Computed values

| Formula | Space group | measured | Theory | Result |
|---|---|---|---|---|
| monoclinic CoSb2Se4 | C2/m | - | r2SCAN+rVV10 | intralayer electron effective mass 13 m_0; electron density-of-states effective mass 6.9 m_0; CB effective density of states at 300 K 4.5e+20 cm⁻³; spacing of the two lowest conduction bands in the spin channel of the CBM 0.13 eV; hole effective mass 0.62 m_0; in-plane hole mass 0.44 m_0 |
| orthorhombic MnSnO4 | Cmmm | - | r2SCAN+U | elastic constant C11 489 GPa; elastic constant C12 22.6 GPa; elastic constant C13 169 GPa; elastic constant C22 434 GPa; elastic constant C23 124 GPa; elastic constant C33 460 GPa |
| VNi3Al2 | P4/mmm | - | r2SCAN meta-GGA | spectral position of the reflectivity minimum 600 nm; dip reflectance 45 % |
| Ba2PdIr3O12 | R-3m | - | r2SCAN meta-GGA | occupation n_5p per Ba atom 5.9; occupied Ba 5p band center relative to the Fermi level -12.41 eV; occupation n_4d per Pd atom 7.9; occupied Pd 4d band center relative to the Fermi level -3.84 eV; occupation n_5d per Ir atom 6.2; occupied Ir 5d band center relative to the Fermi level -4.49 eV |
| orthorhombic La2Pt9In | Cmmm | - | r2SCAN meta-GGA | calculated E_g 0.00 eV |
| cubic Ca5Ni6Ge6 | Im-3m | - | r2SCAN meta-GGA | optical dielectric constant (real part, 633 nm) 4.7; imaginary part of the dielectric function at 633 nm 18 |
| rhombohedral Ca3Ni7In2 | R-3m | - | r2SCAN meta-GGA | Im ε_inter at ħω = 3 eV 9.2; Im ε_inter at ħω = 5 eV 4.2 |
| Chevrel phase YbMo6Se8 | - | - | r2SCAN meta-GGA | zz component of the Mo electric-field-gradient tensor in its principal axis system -3.13 ×10²¹ V/m²; η of the EFG at Mo 0.86; magnitude of C_Q(Mo) 1.66 MHz; Mo NQR frequency ν_NQR (highest line) 0.450 MHz |
| tetragonal SrZnSb2 | I4/mmm | SrZnSb2 (Pnma): volume = 28.08 Å³/atom (diffraction) | r2SCAN+rVV10 | average volume per atom 27.4 Å3/atom |
| Y2PtAu3Ga4 | P-4m2 | - | r2SCAN meta-GGA | average volume per atom 19.3 Å3/atom |
| monoclinic Sc8Co2Bi | C2/m | - | r2SCAN meta-GGA | heat of formation -0.20 eV per atom |
| trigonal Pb3Mn5V2O16 | P-3m1 | - | r2SCAN+U | occupation n_3d per V atom 2.9; band center ε_3d − E_VBM of occupied V states -4.44 eV; occupation n_2p per O atom 4.9; band center ε_2p − E_VBM of occupied O states -3.82 eV |
| cubic Sc2GaS4 | Fd-3m | - | r2SCAN meta-GGA | optical dielectric constant (real part, 633 nm) 4.2; imaginary part of the dielectric function at 633 nm 0.87 |
| rhombohedral BaSc3(BO3)4 | R32 | - | r2SCAN meta-GGA | ⟨q_Bader⟩(Ba) 1.64 e; ⟨q_Bader⟩(Sc) 2.18 e; ⟨q_Bader⟩(B) 2.42 e; ⟨q_Bader⟩(O) -1.49 e |
| orthorhombic Cu3AsSe2S2 | Fmm2 | - | r2SCAN meta-GGA | lightness in the CIE L*a*b* color space 63; color coordinate a* 2; yellowness (b*) -5; C* value in CIELAB color space 5 |
| orthorhombic GaNb3O9 | Pmc2_1 | - | HSE06 hybrid DFT | calculated minimum direct energy gap 4.07 eV; calculated fundamental gap including spin–orbit effects 4.05 eV |
| tetragonal BaPdAuSn2 | P4/nmm | - | r2SCAN meta-GGA | average Bader volume of Ba 26.7 Å3; average Bader volume of Pd 23.5 Å3; average Bader volume of Au 28.8 Å3; average Bader volume of Sn 24.3 Å3 |
| tetragonal MgTiCu4Zn2 | P4/mmm | - | r2SCAN meta-GGA | average Bader volume of Mg 5.4 Å3; average Bader volume of Ti 10.1 Å3; average Bader volume of Cu 15.7 Å3; average Bader volume of Zn 14.3 Å3 |
| rhombohedral FrUBr6 | R-3m | - | r2SCAN+U | average volume per atom 43.0 Å3/atom |
| tetragonal HfTiMoAu | P4mm | - | r2SCAN meta-GGA | ρ × λ (worst axis) 11.9 ×10⁻¹⁶ Ω m² |
| orthorhombic TiZnInGa | Pmmm | - | r2SCAN meta-GGA | unscreened Drude plasma frequency ħω_p 4.90 eV; smallest eigenvalue of the unscreened plasma frequency tensor 4.64 eV; lowest bulk plasmon energy 13.98 eV; solar absorptance of an opaque sample 47 %; VLT (10 nm film) 17 %; spectral extent of optical hyperbolicity 0.00 eV |
| cubic Sc6Sn2ON | Fm-3m | - | r2SCAN meta-GGA | zz component of the Sc electric-field-gradient tensor in its principal axis system -5.21 ×10²¹ V/m²; η of the EFG at Sc 0.00; magnitude of C_Q(Sc) 27.7 MHz; Sc NQR frequency ν_NQR (highest line) 5.94 MHz; zz component of the Sn electric-field-gradient tensor in its principal axis system 0.00 ×10²¹ V/m²; zz component of the O electric-field-gradient tensor in its principal axis system 0.00 ×10²¹ V/m² |
| monoclinic GaVF4 | C2/c | - | HSE06 hybrid DFT | largest unsigned sphere-projected magnetic moment among vanadium sites 1.55 μB |
| Cs4InAsCl12 | P4/mmm | - | r2SCAN+rVV10 | calculated E_g 0.72 eV |